Calculated properties

orthorhombic VLiRb2S4 (Fddd)
functional: G0W0 from HSE06
minimum direct G0W0 band gap (HSE06 starting point): 3.46 eV
minimum direct gap minus fundamental gap (G0W0 on HSE06): 0.00 eV

K2VAsO5 (Pm), start: HSE06
functional: G0W0 from HSE06
minimum direct G0W0 band gap (HSE06 starting point): 4.34 eV
minimum direct gap minus fundamental gap (G0W0 on HSE06): 0.03 eV

trigonal Cs5H23 (P3), start: HSE06
functional: G0W0 from HSE06
minimum direct G0W0 band gap (HSE06 starting point): 5.45 eV
minimum direct gap minus fundamental gap (G0W0 on HSE06): 0.00 eV

rhombohedral rubidium bromate (R3m), start: HSE06
functional: G0W0 from HSE06
minimum direct G0W0 band gap (HSE06 starting point): 7.41 eV
minimum direct gap minus fundamental gap (G0W0 on HSE06): 0.00 eV

NH4SnN2I3 (R3m), start: HSE06
functional: G0W0 from HSE06
minimum direct G0W0 band gap (HSE06 starting point): 3.62 eV
minimum direct gap minus fundamental gap (G0W0 on HSE06): 0.00 eV

Cs2MgSn (Cmcm), start: HSE06
functional: G0W0 from HSE06
minimum direct G0W0 band gap (HSE06 starting point): 0.97 eV
minimum direct gap minus fundamental gap (G0W0 on HSE06): 0.00 eV

rhombohedral Sr2BN5 (R-3m), start: HSE06
functional: G0W0 from HSE06
minimum direct G0W0 band gap (HSE06 starting point): 4.95 eV
minimum direct gap minus fundamental gap (G0W0 on HSE06): 0.36 eV

rhombohedral AlSc2O3N (R3m), start: HSE06
functional: G0W0 from HSE06
minimum direct G0W0 band gap (HSE06 starting point): 5.29 eV
minimum direct gap minus fundamental gap (G0W0 on HSE06): 0.88 eV

gamma-InSe (R3m), start: HSE06
functional: G0W0 from HSE06
minimum direct G0W0 band gap (HSE06 starting point): 1.42 eV
minimum direct gap minus fundamental gap (G0W0 on HSE06): 0.00 eV
experiment: smallest direct gap 1.35 eV (rhombohedral)

tetragonal BiCaCs (P4/nmm), start: HSE06
functional: G0W0 from HSE06
minimum direct G0W0 band gap (HSE06 starting point): 2.29 eV
minimum direct gap minus fundamental gap (G0W0 on HSE06): 0.13 eV

monoclinic Pd2Se3S (P2_1), start: HSE06
functional: G0W0 from HSE06
minimum direct G0W0 band gap (HSE06 starting point): 1.47 eV
minimum direct gap minus fundamental gap (G0W0 on HSE06): 0.63 eV

hexagonal BiBaNa (P-62m), start: HSE06
functional: G0W0 from HSE06
minimum direct G0W0 band gap (HSE06 starting point): 1.30 eV
minimum direct gap minus fundamental gap (G0W0 on HSE06): 0.00 eV

tetragonal NbCs2OBr5 (I4mm), start: HSE06
functional: G0W0 from HSE06
minimum direct G0W0 band gap (HSE06 starting point): 4.10 eV
minimum direct gap minus fundamental gap (G0W0 on HSE06): 0.07 eV

hexagonal rubidium peroxide (P6_2), start: HSE06
functional: G0W0 from HSE06
minimum direct G0W0 band gap (HSE06 starting point): 3.63 eV
minimum direct gap minus fundamental gap (G0W0 on HSE06): 0.02 eV

SrHI (P4/nmm), start: HSE06
functional: G0W0 from HSE06
minimum direct G0W0 band gap (HSE06 starting point): 5.89 eV
minimum direct gap minus fundamental gap (G0W0 on HSE06): 0.26 eV

K2PdBrF3 (Pma2)
functional: G0W0 from HSE06
minimum direct G0W0 band gap (HSE06 starting point): 5.33 eV
minimum direct gap minus fundamental gap (G0W0 on HSE06): 0.00 eV

tetragonal TlKH2S2 (I4/m)
functional: G0W0 from HSE06
minimum direct G0W0 band gap (HSE06 starting point): 3.79 eV
minimum direct gap minus fundamental gap (G0W0 on HSE06): 0.00 eV

LaMg3Sb3 (R-3), start: HSE06
functional: G0W0 from HSE06
minimum direct G0W0 band gap (HSE06 starting point): 1.89 eV
minimum direct gap minus fundamental gap (G0W0 on HSE06): 0.63 eV

rock-salt cesium hydride
functional: G0W0 from HSE06
minimum direct G0W0 band gap (HSE06 starting point): 4.86 eV
minimum direct gap minus fundamental gap (G0W0 on HSE06): 0.00 eV
experiment: band gap 4.4 eV (at zero pressure)

B1 barium oxide
functional: G0W0 from HSE06
minimum direct G0W0 band gap (HSE06 starting point): 4.30 eV
minimum direct gap minus fundamental gap (G0W0 on HSE06): 0.00 eV
experiment: smallest direct gap 3.98 eV (NaCl type, single crystal, 2 K, direct gap at X point)

KThTa2N5 (P4/mmm), start: HSE06
functional: G0W0 from HSE06
minimum direct G0W0 band gap (HSE06 starting point): 0.59 eV
minimum direct gap minus fundamental gap (G0W0 on HSE06): 0.17 eV

tetragonal K4TeO5 (I4), start: HSE06
functional: G0W0 from HSE06
minimum direct G0W0 band gap (HSE06 starting point): 5.22 eV
minimum direct gap minus fundamental gap (G0W0 on HSE06): 0.09 eV

tetragonal bismuth oxychloride
functional: G0W0 from HSE06
minimum direct G0W0 band gap (HSE06 starting point): 4.73 eV
minimum direct gap minus fundamental gap (G0W0 on HSE06): 0.46 eV
experiment: smallest direct gap 3.5 eV (298 K, optical absorption)

cubic K2Ge2O3 (I2_13), start: HSE06
functional: G0W0 from HSE06
minimum direct G0W0 band gap (HSE06 starting point): 3.71 eV
minimum direct gap minus fundamental gap (G0W0 on HSE06): 0.05 eV

monoclinic potassium amide (P2_1/m), start: HSE06
functional: G0W0 from HSE06
minimum direct G0W0 band gap (HSE06 starting point): 5.45 eV
minimum direct gap minus fundamental gap (G0W0 on HSE06): 0.00 eV

cubic OsKO4Cl (F-43m)
functional: G0W0 from HSE06
minimum direct G0W0 band gap (HSE06 starting point): 4.88 eV
minimum direct gap minus fundamental gap (G0W0 on HSE06): 0.03 eV

cubic perovskite CsCdBr3 (Pm-3m), start: HSE06
functional: G0W0 from HSE06
minimum direct G0W0 band gap (HSE06 starting point): 3.77 eV
minimum direct gap minus fundamental gap (G0W0 on HSE06): 0.66 eV
experiment: CsCdBr3 (P63/mmc): optical gap 4.1 eV (experimental value quoted from earlier work)